Computed values

[r2SCAN+SOC] ZrNi8Zn3 (space group P3m1), Cd substituting for Zn (next to 12 Ni, 1 Zn and 3 Zr), 1 in 9: density of states N(E) averaged over approximately E_F ± 0.4 eV = 0.959 states/eV per atom
[HSE12] K₂TlBr₃ (potassium thallium bromide) (space group Immm, no. 71), (001) face, 13.9 Å film: calculated band gap = 4.61 eV
[r2SCAN meta-GGA] Rh₂NiInC (rhodium nickel indium carbide) (space group P4/mmm, no. 123), neutral nickel vacancy (V(Ni)), 30-atom cell (remark: doubtful: the cell, or its vacuum, may be too small for this result): maximum atomic displacement in the host lattice = 0.199 angstrom
[r2SCAN+SOC] LiReO3 (space group R3c): density of states N(E) averaged over approximately E_F ± 0.4 eV = 0.418 states/eV per atom
[HSE03] In₃AsS₃ (010) surface (space group Cm, no. 8), 8.1 Å film: ionization potential = 6.41 eV
[HSE06 hybrid DFT] copper(II) tantalate (CuTa₂O₆) (space group P1̄, no. 2): max. atomic spin moment m_s = 0.756 μ_B
[DFT (PBEsol)] Ag₂HgSiSe₃Te (010) surface (space group Cm, no. 8), 12.5 Å film: electron affinity = 4.76 eV
[HSE03] MgV₂O₄ (magnesium vanadium oxide) (space group Imma, no. 74): density of states N(E) averaged over approximately E_F ± 0.4 eV = 0.000 states/eV per atom, max. atomic spin moment m_s = 1.688 μ_B [expt.: MgV2O4 (tetragonally distorted spinel, I-4m2): ordered moment = 0.47 μB (for V, neutron diffraction)]
[r2SCAN meta-GGA] UFe₂Si₂ (uranium iron silicide) (space group I4/mmm, no. 139), (100) face, 3.9 Å film (remark: doubtful): WF = 4.36 eV
[r2SCAN meta-GGA] intermetallic Zr₂AlFe₇Au₂ (space group Cmm2, no. 35), close pair: minimum Al–Al separation = 2.573 angstrom
[DFT-LDA] MnFeSi₂ (manganese iron silicide) (space group P4/mmm, no. 123), neutral silicon-on-iron antisite defect (Si(Fe)), 32-atom cell, from the pure elements (remark: doubtful: it includes the strain energy of another functional's geometry): energy of formation = 2.80 eV
[HSE06 hybrid DFT] Ca₂RhN₂ (calcium rhodium nitride) (space group I4/mmm, no. 139) (remark: doubtful: it includes the strain energy of another functional's geometry): enthalpy of formation = -0.52 eV/atom